Simulation summary

Within the study of adsorption in HSE06 (starting from r²SCAN's structures), the (0001) In5 Na6 Sb6 Sn1 surface [P31m, trigonal] is found to have a HSE06 adsorption energy of H of -0.071 eV.
Within PBEsol, a neutral O monovacancy (V(O)) in 6H-perovskite LiBa3Ir2O9 (O-rich growth conditions) is found to have a defect formation energy of 2.6 eV.
Within band alignment (HSE06, as a correction to r²SCAN+rVV10), the (10-2) Br3 Cd2 Te1 surface [P21/c, monoclinic] is found to have a HSE06 barrier height min(Φ_e, Φ_h) from TiO2 (rutile) of -1.09 eV, a HSE06 valence band offset E_v(rutile TiO2) − E_v(material) of -1.09 eV and a HSE06 conduction band offset at the most stable surface relative to rutile TiO2 of 0.74 eV.
Co4 Fe1 Ga3 [P4/mmm, tetragonal] was studied in r2SCAN, where its formation energy from the elements equals -0.2 eV atom⁻¹.
Within HSE06, La1 Nd1 Se3 [Pnma, orthorhombic] (remark: 4f levels left out) is found to have a calculated energy band gap of 1.2 eV.
Within r²SCAN+U, the (111) surface of Li2FeAlO4 [C2221] (remark: may be polar) is found to have an E_surf of 1.4 J/m2.
Experimentally, Ge2 Li1 N3 (Cmc21) has a band gap of 3.9 eV (powder, diffuse reflectance). Within DD-RSH-CAM with spin-orbit coupling, Ge2 Li1 N3 [Cmc21, orthorhombic] is found to have a calculated energy band gap of 5.1 eV.
Ag1 Te1 Y4 [Pnma, orthorhombic] was studied in r²SCAN+rVV10 (remark: the magnetic order is undecided), where its net magnetization equals 0.0 μB per atom.